Crystal	Symmetry	System	Functional	Volume [Å³ per atom]	observed
ReB2-type WB2	P63/mmc	no spin	r2SCAN meta-GGA	9.5	WB2 (P6/mmm): volume = 8.03 Å³/atom (diffraction)
ZnAlNOF6	P3	-	HSE06+D3	13.2	-
ordered In<sub>0.2</sub>Al<sub>0.8</sub>N	#36	-	r2SCAN+rVV10	11.2	-
half-Heusler HfPtGe	F-43m	-	r2SCAN meta-GGA	19.2	-
ZnHgGeS<sub>4</sub>	#82	-	r2SCAN meta-GGA	22.4	-
GdAsO	#44	-	r2SCAN meta-GGA	19.1	-
ThBiNd<sub>2</sub>LaO<sub>4</sub>Te	#99	-	HSE06 hybrid DFT	21.6	-
Zn(OH)<sub>2</sub>·H<sub>2</sub>O	#146	-	r2SCAN meta-GGA	9.9	-
SnYNaTe<sub>3</sub>	#44	-	r2SCAN+rVV10	31.5	-
GaCoV<sub>6</sub>	#123	-	r2SCAN meta-GGA	13.2	-
Ti<sub>4</sub>Sc<sub>10</sub>N<sub>15</sub>	#12	-	r2SCAN meta-GGA	11.1	-
ReTi<sub>2</sub>Zr<sub>6</sub>	#12	-	r2SCAN meta-GGA	20.9	-
YRu2Si2	I4/mmm	-	r2SCAN+rVV10	16.4	-
AlZr<sub>3</sub>Si<sub>2</sub>N	#227	-	r2SCAN meta-GGA	15.6	-
indium(III) telluride (In<sub>2</sub>Te<sub>3</sub>)	#186	-	optB86b-vdW	30.9	In2Te3 (F-43m): volume = 35.18 Å³/atom (diffraction)
BiBO3	R-3c	-	r2SCAN meta-GGA	13.0	BiBO3 (P21/c): volume = 13.07 Å³/atom (diffraction)
Cu<sub>5</sub>Y<sub>2</sub>Ca<sub>3</sub>O<sub>10</sub>	#123	-	r2SCAN meta-GGA	11.8	-
Li2Ta3S6	P63/mcm	-	r2SCAN meta-GGA	17.1	-
Ca4CoHf5Ti5TaO28	P1	-	r2SCAN+rVV10	11.5	-
Re<sub>2</sub>WZr<sub>6</sub>	#63	-	revTPSS	19.5	-
iron oxyfluoride (FeOF)	#187	-	r2SCAN+U	12.3	-
TaTiBa<sub>2</sub>O<sub>6</sub>	#225	-	r2SCAN meta-GGA	13.3	-
sodium orthoniobate (Na<sub>3</sub>NbO<sub>4</sub>)	#217	-	r2SCAN+rVV10	11.9	Na3NbO4 (C2/m): volume = 12.16 Å³/atom (20 K, diffraction)
Mn<sub>2</sub>LaNTe<sub>2</sub>	#59	-	r2SCAN meta-GGA	25.1	-